Computed values

According to RPBE, delta-TiH2 has a formation energy from the elements of -0.39 eV atom⁻¹. When TiH2 (Fm-3m) is measured, the formation enthalpy is -144.4 kJ/mol (powder, experimental value quoted from a compilation). At the RPBE level, Ce7Ni3 (P63mc) shows a formation energy from the elements of -0.19 eV atom⁻¹. At the DFT (PBEsol) level, the barium titanium oxide BaTi4O9 (Pmmn, No. 59) shows a formation energy from the elements of -3.17 eV atom⁻¹. At the DFT (PBEsol) level, Co2TiSi (Fm-3m) shows a formation energy from the elements of -0.73 eV atom⁻¹. Measurements on it find a formation enthalpy of -245 kJ/mol (give or take 0.018, at 298 K, by direct synthesis calorimetry). At the r²SCAN-L level, Heusler Ni2TiAl shows a formation energy from the elements of -0.61 eV atom⁻¹. According to rVV10, Pr3Ga3Ge2O10S3 (P-62c, No. 190) has a formation energy from the elements of -2.23 eV atom⁻¹. According to vdW-DF3-opt2, intermetallic OsAl2 (I4/mmm, No. 139) has a formation energy from the elements of -0.54 eV atom⁻¹. According to optB88-vdW, KTP-type RbTiO(PO4) has a formation energy from the elements of -2.82 eV atom⁻¹. At the PET-OMat (a learned potential that was trained on PBE), at its own relaxed structure and not DFT's level, cubic VN shows a formation energy from the elements of -0.98 eV atom⁻¹. As measured, it has a formation enthalpy of -217.3 kJ/mol (B1). According to HSE06+D3, Ba2BiInS5 (Cmc21) has a formation energy from the elements of -1.50 eV atom⁻¹. At the optB86b-vdW level, zircon-type LuPO4 shows a formation energy from the elements of -3.14 eV atom⁻¹. When LuPO4 (I41/amd) is measured, the formation enthalpy is -1956 kJ/mol (powder, 298.15 K, oxide-melt solution calorimetry). According to MS2, chalcopyrite CuGaSe2 has a formation energy from the elements of -0.43 eV atom⁻¹. In the lab, CuGaSe2 (I-42d) shows a formation enthalpy of -316.6 kJ/mol, or -0.8203 eV/atom. At the r2SCAN meta-GGA level, orthorhombic LaFeO3 (Pnma, No. 62) shows a formation energy from the elements of -2.79 eV atom⁻¹. Measurements on LaFeO3 (Pnma) find a formation enthalpy of -1351 kJ/mol (compiled experimental thermochemistry). According to DFT (PBE), Li2ZnGe (F-43m) has a formation energy from the elements of -0.33 eV atom⁻¹. At the HSE06, corrected for spin-orbit coupling level, Tl2SeO4 (Pnma, No. 62) (remark: it relaxed far from the starting structure) shows a formation energy from the elements of -0.76 eV atom⁻¹. In the lab, it shows a formation enthalpy of -635.8 kJ/mol (298.15 K, solubility measurements). According to vdW-DF2, Ba2YCu4O8 (Cmmm) has a formation energy from the elements of -1.97 eV atom⁻¹. According to DFT (PBE), B2 IrAl (Pm-3m) has a formation energy from the elements of -0.93 eV atom⁻¹. When it is measured, the formation enthalpy is -185 kJ/mol (give or take 0.018, by direct synthesis calorimetry). At the r²SCAN, corrected for spin-orbit coupling level, rock-salt LaSb (Fm-3m) shows a formation energy from the elements of -1.54 eV atom⁻¹. Experimentally, it has a formation enthalpy of -261.1 kJ/mol, or -1.353 eV/atom (300 K, direct-reaction isoperibol calorimetry). At the rev-vdW-DF2 level, Ni2NbAl (Fm-3m) shows a formation energy from the elements of -0.45 eV atom⁻¹. According to r2SCAN meta-GGA, Th3P4-type La3Te4 has a formation energy from the elements of -1.85 eV atom⁻¹. At the RPBE level, Pd2ZrGa (Fm-3m) shows a formation energy from the elements of -0.71 eV atom⁻¹. According to revTPSS, orthorhombic ZnGeN2 has a formation energy from the elements of -0.17 eV atom⁻¹. At the PET-OMATPES (a learned potential that was trained on r²SCAN), at its own relaxed structure and not DFT's level, LiBO2 (P2_1/c, No. 14) shows a formation energy from the elements of -2.55 eV atom⁻¹. In experiments on it, the formation enthalpy is -1019.2 kJ/mol, or -2.6408 eV/atom (monoclinic, 298 K). At the HSE06 hybrid DFT level, luberoite (Pt5Se4) shows a formation energy from the elements of -0.42 eV atom⁻¹. Experiment gives it a formation enthalpy of -242.7 kJ/mol, or -0.2795 eV/atom (monoclinic, 298 K). At the rVV10 level, B20 CoSi (P213) shows a formation energy from the elements of -0.49 eV atom⁻¹. As measured, it has a formation enthalpy of -24 kcal/mol (FeSi type). At the HSE06+D3 level, full-Heusler Ru2TiGe shows a formation energy from the elements of -1.08 eV atom⁻¹. According to MS2, L21 Ni2ZrAl has a formation energy from the elements of -0.57 eV atom⁻¹. At the SCAN level, SeO2 (P42/mbc) shows a formation energy from the elements of -0.76 eV atom⁻¹. Experiment gives it a formation enthalpy of -53.8 kcal/mol, or -0.778 eV/atom (298 K). At the optB88-vdW level, half-Heusler ErPdBi shows a formation energy from the elements of -0.94 eV atom⁻¹. At the r²SCAN+rVV10 level, CsYZnSe3 (Cmcm) shows a formation energy from the elements of -1.67 eV atom⁻¹. At the PBE0 level, perovskite BaSnO3 shows a formation energy from the elements of -2.28 eV atom⁻¹. According to BEEF-vdW, with its ensemble's spread, tetragonal U3Si has a formation energy from the elements of -0.27 eV atom⁻¹. When U3Si (I4/mcm) is measured, the formation enthalpy is -22 kcal/mol (298 K).